[r2SCAN] Ga2N3Y (C2/c): mean distance d_avg of the 6 nearest atoms from the Ga site = 2.213 angstrom
[PBE+D3(BJ)] ordered AlSe0.5S0.5 (P3m1): calculated E_g = 1.31 eV
[HSE06] Al3As3GaIn2P3 (Cm): calculated E_g = 2.12 eV
[LAK] rock-salt barium monoselenide, pressurized to 1 GPa: volume = 37.3 Å^3/atom; vs measured: BaSe (Fm-3m) at ambient pressure: volume = 35.94 Å³/atom (diffraction)
[r2SCAN] manganese(II) titanate-II: a = 5.176 angstrom, lattice parameter c = 13.80 angstrom, volumetric mass density = 4.691 g/cc, mean nearest-neighbor separation = 1.916 angstrom, minimum distance from Ti to its nearest neighbors = 1.871 angstrom, maximum first-shell Ti–neighbour separation r_max = 1.871 angstrom; vs measured: a = 5.205, c = 13.7 Å (LiNbO3 structure (MnTiO3 II)), density = 4.68 g/cm³ (LiNbO3 structure (MnTiO3-II))
[r²SCAN+D3(BJ)] NbS4Te4W3 (Pm): mean distance d_avg of the 8 nearest atoms from the Nb site = 2.696 angstrom
[PBEsol] ordered Hf0.5Zr0.5S2 (P2/m), +2% equibiaxial strain in (100), other strain components zero: directional harmonic mean hole mass ⟨1/m_h*⟩⁻¹ = 0.691 m0
[PBE] CaO6SrTi2 (Cmcm): calculated E_g = 2.04 eV
[HSEsol] ordered PbS0.2Te0.8 (I4/mmm), pressurized to 1.5 GPa: calculated direct band gap = 0.708 eV
[PBEsol] GeMgNP (P3m1): calculated direct band gap = 1.823 eV
[r2SCAN] Pb2Pd (I4/mcm), pressurized to 1.5 GPa: volume = 23.0 Å^3/atom; vs measured: Pb2Pd (I4/mcm) at ambient pressure: volume = 22.95 Å³/atom (diffraction)
[PBEsol] ordered Sn0.75Si0.25O2 (R-3) (remark: doubtful: the k-points may have missed a band edge, or a crossing of bands): directional harmonic mean hole mass ⟨1/m_h*⟩⁻¹ = 3.210 m0
[PBE] AsFH4 (P6_3mc): calculated E_g = 4.91 eV
[HSE06] Ba2O6RuTi (Fm-3m): largest local magnetic moment (spin contribution) = 1.197 Bohr magnetons
[PBEsol] AlGaSe3 (Cm): directional harmonic mean hole mass ⟨1/m_h*⟩⁻¹ = 0.741 m0
[PBEsol] NiSi (Pmmn), -1.5% uniaxial strain along [100]: volume = 11.3 Å^3/atom; vs measured: unstrained NiSi (Pnma): volume = 12.09 Å³/atom (diffraction)